Simulation summary

PET-OMAD-S (machine-learned potential) gives tetragonal Cu2RhMg3 (space group P4/mmm) an elastic stiffness constant C44 of 63.66 GPa, a polycrystalline Poisson's ratio ν (Hill average) of 0.289, a polycrystalline longitudinal elastic wave velocity v_l of 4.951 km s⁻¹, an isotropic aggregate V_S of 2.699 km s⁻¹ and an elastic Debye temperature θ_D of 363.9 K.
DFT-HSE06 gives Ag substituting for In in Pt9ZnIn2 (space group P4/mmm) (1 in 4) a substitution energy of 2.31 eV.
DFT (LDA) gives I substituting for Se in Ag2CdSiS3Se (space group Cm) (1 in 4) (remark: doubtful: it includes the strain energy of another functional's geometry) a substitution energy of 0.93 eV.
DFT-PBEsol predicts that a (110)-oriented surface of monoclinic Zn2IrY8 (space group C2/m) (9.6 Å slab) has an E_vac − E_F of 3.13 eV.
DFT-r2SCAN gives N at the C position (NC) (next to 4 Hf and 2 Zr) in monoclinic Zr3Hf2C5 (space group C2/m) (1 out of 15) an a of 10.97 Å, a b lattice parameter of 3.307 Å, a c-axis lattice parameter of 8.101 Å, an average nearest-neighbor distance at the 6-coordinate dopant site of 2.341 Å and a volume change per atom of -0.441 %.
DFT-HSE06 predicts that a neutral missing P atom (VP) in triclinic Ni4Ta5P4 (space group P-1) (26-atom host supercell) has a density of states N(E) averaged over approximately E_F ± 0.4 eV of 0.336 states/eV per atom.
MACE-MPA-0 (machine-learned potential) predicts that pyrite-type LiO2 has a mean atomic volume of 9.8 Å³/atom. In the lab, LiO2 (Fm-3m) shows a volume of 8.59 Å³/atom (diffraction).
EV93 gives ScIn2Ga2N5 (space group R3m) a computed largest energy gap near the Fermi level of 0.875 eV and a computed energy separation between the highest filled and lowest empty states of 0.875 eV.
HISS predicts that a (101)-oriented surface of tetragonal In2MgPo4 (space group I-42m) (11.4 Å slab) has a computed band gap of 1.32 eV.
DFT-r2SCAN predicts that monoclinic GaAl5PAs2Sb3 (space group Cm) has a m_h* (harmonic average over directions) of 0.221 mₑ and an enthalpy of mixing ΔH_mix from the Cm end members Ga6PAs2Sb3 and Al6PAs2Sb3 of 9.954 meV atom⁻¹.
DFT-PBEsol predicts that monoclinic Cd3O2Cl2 (space group P21/c) has a mean atomic volume of 18.3 Å³/atom.
TM predicts that a (100)-oriented surface of Z-phase CrTaN (4.5 Å slab) (remark: doubtful) has an E_vac − E_F of 4.22 eV.
rVV10 gives a 2D form of triclinic In2SiS2Se (space group P-1) (N = 2 layers) a cleaving energy of 0.47 J/m^2.
PET-MAD-S 1.6 (machine-learned potential) gives CaLa2Zn (space group P4mm) a bulk modulus B of 25 GPa.
DFT-r2SCAN predicts that a 2D form of TiZrSe2Te2 has an a of 3.784 Å, a b lattice parameter of 13.16 Å and a distance between the outermost atomic planes of 3.703 Å.
DFT-HSE06 gives a neutral Al interstitial (Al_i) in rhombohedral Al3In3PAs5 (space group R3) (vs. pure elements, 24 atoms/cell) (remark: doubtful: it includes the strain energy of another functional's geometry) a ΔE_f of 2.86 eV.
DFT-r2SCAN predicts that Br at the S position (BrS) in monoclinic HgAg2SiS2Se2 (space group C2) (1 out of 8) has an a of 12.84 Å, a b lattice parameter of 5.870 Å, a c-axis lattice parameter of 5.871 Å, an average distance from the dopant site to its nearest neighbor of 2.306 Å and a volume change per atom of 3.429 %.
MACE-MPA-0 (machine-learned potential) predicts that orthorhombic RbIO3 (space group Pmn21) has a formation enthalpy of -1.16 eV per atom.
OFR2 gives Mo at the Ta position (MoTa) in tetragonal AlNb2Ta (space group P4/mmm) (1 out of 8) (remark: doubtful: it includes the strain energy of another functional's geometry) a substitution energy of 0.05 eV.
DFT-r2SCAN gives a neutral missing Pb atom (VPb) (site 1 of 2) in orthorhombic SnPb4Te5 (space group Immm) (vs. pure elements, 30 atoms/cell) a ΔE_f of 1.75 eV.
HISS gives a (010) film of TaPd6Cu5 (about 12 Å thick ({110} on the underlying tetragonal axes), with Au for the outermost Cu) a computed band gap of 0.00 eV.
SCAN+rVV10 predicts that orthorhombic Mn2Sr2O5 (space group Pbam) (remark: not the ground state) has a computed largest energy gap near the Fermi level of 0.310 eV and a computed energy separation between the highest filled and lowest empty states of 0.310 eV.
DFT (LDA) gives a (110)-oriented surface of cubic Mo3V (space group Fm-3m) (4.4 Å slab) a density of states N(E) averaged over approximately E_F ± 0.2 eV of 1.284 states/eV per atom.
PET-MAD-S 1.6 (machine-learned potential) gives a sheet of TaSn3S2Se6 (space group P2/m) (1 layer) (remark: doubtful: it includes the strain energy of another functional's geometry) a formation enthalpy of -0.53 eV per atom.